Simulation summary

formula	space group	case	experimental value	method	volume per atom [A^3/atom]
Al$_2$SeTe	R3m	-	-	rev-vdW-DF2	28.4
Au$_5$Pd	R32	-	-	DFT-PBE	17.5
CoMo$_3$Ru$_3$	R3m	+3% (0001) biaxial strain	-	PET-OMat-S (machine-learned potential)	14.8
Bi$_2$CuPb	P4/mmm	-	-	DFT-PBEsol	25.4
CaO$_6$PbSn$_2$	Amm2	-	-	vdW-DF	14.9
Ba$_2$NbO$_6$Y	Fm-3m	-	volume 14.99 Å³/atom (diffraction)	PET-MAD-S 1.6 (machine-learned potential)	15.1
HfTlAlBi2	P-4m2	-	-	DFT-PBEsol	31.0
SnGe	P3m1	-	-	GFN1-xTB (tight binding)	28.6